Simulation summary

A (11-20) slab of rhombohedral BiSb (R3m) (11.1 Å thin film) was studied in rSCAN, where its electron affinity χ equals 4.34 eV.

A sheet of MgSbSe3 (R-3) (3 layers) was studied in PBE+D3, where its electron affinity χ equals 4.95 eV.

Within DFT (LDA), a (100) slab of monoclinic ScYO3 (C2/m) (5.8 Å thin film) is found to have an electron affinity χ of 2.02 eV.

The (001) surface of PbWS4 (I41/a) (3.9 Å film) was studied in DFT (LDA), where its electron affinity χ equals 4.96 eV.

Within DFT-PBE, a free-standing 2D crystal of BiIr2NbS8 (remark: doubtful) is found to have an electron affinity χ of 5.73 eV.

Within AM05, a (11-20) slab of rhombohedral Sn2GeSi (R3m) (film thickness: 6.4 Å, termination: H) is found to have an electron affinity χ of 3.38 eV.

Within DFT-HSE06, a (100) slab of tetragonal Cs2FI (P4/mbm) (13.1 Å thin film) is found to have an electron affinity χ of 0.82 eV.

The (110) surface of rock-salt CaTe (Fm-3m) (6.7 Å film) was studied in DFT (LDA), where its electron affinity χ equals 3.28 eV. Experiment gives CaTe (Fm-3m) an electron affinity of 3.53 eV (temperature dependence of conductivity and thermionic emission).

A (111) slab of cubic diamond (C) (film thickness: 8.2 Å, termination: H) was studied in rSCAN, where its electron affinity χ equals 0.65 eV.

Within DFT-PBE, a (110) slab of orthorhombic PdPtS2 (Pmm2) (15.1 Å thin film) is found to have an electron affinity χ of 5.19 eV.

A (11-20) slab of trigonal In2GaP3 (P3m1) (4.1 Å thin film) was studied in PBE0@PBE, where its electron affinity χ equals 3.03 eV.

A (100) slab of β-NaFeO2-type ZnGeN2 (5.4 Å thin film) was studied in DFT (LDA), where its electron affinity χ equals 4.37 eV.